DFT results

With PBEsol, we obtain for lead replacing yttrium (6-fold site) in X2-Y2SiO5 (space group C2/c) (1 of 8 replaced) a theoretical largest E_g near the Fermi energy of 3.428 eV and a theoretical energy of the lowest unoccupied state relative to the highest occupied state of 0.018 eV. Experiment gives undoped Y2SiO5 (C2/c) an optical gap of 6.69 eV (8 K). With HSE06, we obtain for Zn2CuCd11S2Te12 (space group P1) a theoretical largest E_g near the Fermi energy of 1.274 eV and a theoretical energy of the lowest unoccupied state relative to the highest occupied state of 0.000 eV. With HSE06, we obtain for a neutral missing gallium atom (site 2 of 2) in GaCsSe2 (space group C2) (simulation box of 32 atoms) a theoretical largest E_g near the Fermi energy of 1.861 eV, a theoretical energy of the lowest unoccupied state relative to the highest occupied state of 0.053 eV, a net μ_spin per cell of 1 Bohr magnetons and a maximum local spin moment of 0.194 Bohr magnetons. Calculations on cotunnite HfO2 with SCAN0 yield a theoretical largest E_g near the Fermi energy of 5.995 eV and a theoretical energy of the lowest unoccupied state relative to the highest occupied state of 5.995 eV. Experimentally, HfO2 (phase not stated) has a band gap of 6.0 eV (gate oxide).